According to r2SCAN, tetragonal yttrium pyrogermanate (Y2Ge2O7) (P43212) has an average volume per atom of 13.1 Å³/atom. When Y2Ge2O7 (P43212) is measured, the volume is 13.02 Å³/atom (diffraction).